{"formula": "CrPO2S2", "sg": "Cmmm, orthorhombic", "xc": "LDA", "theoretical E_gap [eV]": 0.00}
{"formula": "HfTiO4", "sg": "P21212, orthorhombic", "case": "+3% shear strain between [100] and [010]", "expt.": "HfTiO4 (orthorhombic, Pbcn): optical gap = 3.42 eV (film, annealed, indirect allowed transition, XPS Hf:Ti 0.38:0.62, optical absorption)", "xc": "PBEsol", "theoretical E_gap [eV]": 2.72}
{"formula": "HfTi3N4", "sg": "R-3m, rhombohedral", "xc": "PBE", "theoretical E_gap [eV]": 0.00}
{"formula": "Cu2ZnZrS4", "sg": "I-42m", "xc": "WC", "theoretical E_gap [eV]": 1.12}
{"formula": "NaLiTa2O6", "sg": "R3, rhombohedral", "case": "-1% biaxial strain in the (10-10) plane", "xc": "HSE06@PBE", "theoretical E_gap [eV]": 5.18}
{"formula": "Sn3GeO4", "sg": "Cm, monoclinic", "xc": "HSE06@PBE", "theoretical E_gap [eV]": 2.15}
{"formula": "RbBr", "sg": "Pm-3m, cubic", "expt.": "RbBr (Fm-3m): band gap = 7.7 eV (single crystal)", "xc": "GW (G₀W₀@PBE)", "theoretical E_gap [eV]": 6.88}
{"formula": "In2AlPSb2", "sg": "I-4m2, tetragonal", "case": "on the lattice of In2AlAsSb2", "xc": "LDA", "remark": "doubtful: the gap is so narrow that the bands may be crossed or inverted", "theoretical E_gap [eV]": 0.11}
{"formula": "Ta3VO10", "sg": "Pm, monoclinic", "case": "at 5 GPa", "xc": "PBEsol", "theoretical E_gap [eV]": 1.54}
{"formula": "Ba2CaSn3O9", "sg": "Cmmm", "case": "on the lattice of Ba2CaTi3O9", "xc": "LAK", "theoretical E_gap [eV]": 3.13}
{"formula": "defect chalcopyrite CdAl2Te4", "case": "-1% uniaxial strain along [100]", "xc": "PBE+D3", "theoretical E_gap [eV]": 1.80}
{"formula": "In2CrF4", "sg": "I4/mmm, tetragonal", "xc": "PBEsol", "theoretical E_gap [eV]": 0.00}
{"formula": "CsBr", "sg": "Fm-3m, cubic", "case": "on the lattice of CsCl", "expt.": "unstrained CsBr (Pm-3m): band gap = 7.3 eV", "xc": "GW (G₀W₀@PBE)", "theoretical E_gap [eV]": 7.02}
{"formula": "In2GaBAs4", "sg": "I-4, tetragonal", "case": "+1% biaxial strain in the (100) plane", "xc": "PBE+D3(BJ)", "theoretical E_gap [eV]": 0.35}
{"formula": "HfSnS4", "case": "nanosheet", "xc": "r²SCAN", "theoretical E_gap [eV]": 0.67}
{"formula": "SnSiGe2O8", "sg": "P-1, triclinic", "case": "-0.5% biaxial strain in the (001) plane", "xc": "HSE06@PBE", "theoretical E_gap [eV]": 3.85}